First-principles data

[WC] orthorhombic KFeHf2O6 (Amm2) (remark: not the ground state): total magnetic moment per atom = 0.50 μB/atom
[PBE] orthorhombic La3Si7 (Cmmm), using the La3Ge7 cell parameters: average DOS within approximately ±0.2 eV of the Fermi level = 0.552 states/eV per atom
[r2SCAN] cuprite (Cu2O), (001)-plane biaxial strain: +2.4%: cell volume per atom = 12.9 Å^3/atom; vs expt.: unstrained Cu2O (Pn-3m): volume = 12.97 Å³/atom (diffraction)
[PBE+D3(BJ)] hexagonal TaMoS2Se2 (P-6m2): ΔHf = -0.93 eV atom⁻¹
[PBE] cubic K2LiBiI6 (Fm-3m) (remark: doubtful: it includes the strain energy of another functional's geometry): ΔHf = -1.08 eV atom⁻¹
[PBEsol] monoclinic ordered Mg0.75Hg0.25F2 (C2/m): lowest ω_opt(Γ) (< 0 if imaginary) = 58.49 cm-1
[PBE] CaBr2, sheet: mean nearest-neighbor separation = 2.925 angstrom, distance between the outermost atomic planes = 3.119 angstrom, lattice parameter a = 4.285 angstrom, mean distance between the calcium site and the 6 closest atoms = 2.925 angstrom
[r2SCAN] trigonal SrCeO3 (P3m1): ΔHf = -3.36 eV atom⁻¹; vs expt.: SrCeO3 (Pnma): formation enthalpy = -1687 kJ/mol (298.15 K, solution calorimetry in HCl + KI)
[PBE0@PBE] tetragonal HfGeZr2Se8 (P-42m): computed E_gap = 1.48 eV
[r2SCAN] ZrSiC2 (R3m): lowest ω_opt(Γ) (< 0 if imaginary) = 143.6 cm-1, orientationally averaged electronic relative permittivity εr,∞ = 12.36, isotropically averaged refractive index n(λ → ∞) = 3.515
[SevenNet-0 (machine-learned potential)] tetragonal HfZrCu6B (P4mm) (remark: without LO-TO splitting): maximum zone-center phonon frequency (no LO-TO splitting) = 478 cm-1
[PBE] rhombohedral ordered Sc0.5In0.5N (R-3m), (0001)-plane biaxial strain: +0.5%: lowest ω_opt(Γ) (< 0 if imaginary) = 96.02 cm-1, orientationally averaged electronic relative permittivity εr,∞ = 10.03, isotropically averaged refractive index n(λ → ∞) = 3.167
[PBE] orthorhombic Sr2TiPbO6 (Amm2): cell volume per atom = 14.5 Å^3/atom
[LDA (VWN)] 6R-TaS2, initial structure: R3m, variant 2: average DOS within approximately ±0.2 eV of the Fermi level = 0.538 states/eV per atom
[PBE] cadmium dolomite (Mg0.5Cd0.5CO3), (0001)-plane biaxial strain: -1%: lattice parameter a = 4.797 angstrom, c = 16.03 angstrom, mass density = 4.003 g/cm³, mean nearest-neighbor separation = 1.482 angstrom, minimum first-shell distance around C = 1.297 angstrom, largest C–ligand distance in the first coordination shell = 1.297 angstrom; vs expt.: unstrained Mg0.5Cd0.5CO3 (R-3): a = 4.782, c = 15.697 Å (powder XRD)
[HSE06] orthorhombic Pb3SnTi2O9 (Cmm2): computed smallest direct gap = 3.507 eV
[PBEsol] orthorhombic CuCoTiO4 (Imma), (001)-plane biaxial strain: -0.5%: computed smallest direct gap = 0.542 eV
[SevenNet-l3i5+D3(BJ) (machine-learned potential)] wurtzite CdTe: bulk modulus B0 = 41 GPa; vs expt.: CdTe (4-coordinated): bulk modulus = 42 GPa
[RPBE] tetragonal KLaIrO4 (I4mm), (110)-plane biaxial strain: +1.5%: average DOS within approximately ±0.2 eV of the Fermi level = 0.535 states/eV per atom
[EAM (force field)] orthorhombic Co2Cu2Al (Imm2), under uniaxial strain of -1.5% in the [100] direction, other dimensions fixed (remark: doubtful: it relaxed to a cell whose proportions differ from the given one's by over 8%): E_strain = 1.497 meV atom⁻¹, uniaxial stress σ (positive in tension) = -2.654 GPa
[PBE] orthorhombic Cu3Sn (Pmmn), at a pressure of 3 GPa: cell volume per atom = 14.3 Å^3/atom; vs expt.: Cu3Sn (Pmmn) at ambient pressure: volume = 14.05 Å³/atom (diffraction)
[RPBE] Pb2SSe, sheet: ΔHf = -0.53 eV atom⁻¹
[LDA] NbCo2Pt (P4/mmm), +2% uniaxial strain along [110]: total magnetic moment per atom = 0.14 μB/atom
[EAM (force field)] CuAl3 (C2/m): Voigt–Reuss–Hill shear modulus = 37.85 GPa, Hill Young's modulus EH = 100.8 GPa, Poisson's ratio (Voigt–Reuss–Hill average) = 0.332, longitudinal sound velocity vl (polycrystalline) = 6.242 km/s, vt (polycrystal) = 3.131 km/s, Debye temperature ΘD from the average sound velocity = 419.0 K